Computed values

orthorhombic SrB₂O₄ [Cccm] by SevenNet-l3i5 (machine-learned potential) -> volume per atom 11 Å3/atom [experiment: SrB2O4 (Pbcn): volume = 12.26 Å³/atom (293 K, diffraction)]
Ti2In [Cmcm], -2.25% biaxial strain in the (001) plane by HSEsol -> volume per atom 17 Å3/atom
tetragonal AgCuPS₄ [I4̄], -3% biaxial strain in the (001) plane by HSE06 -> volume per atom 22 Å3/atom
tetragonal K₂AlH₅ [P4/mmm] by LDA -> volume per atom 14 Å3/atom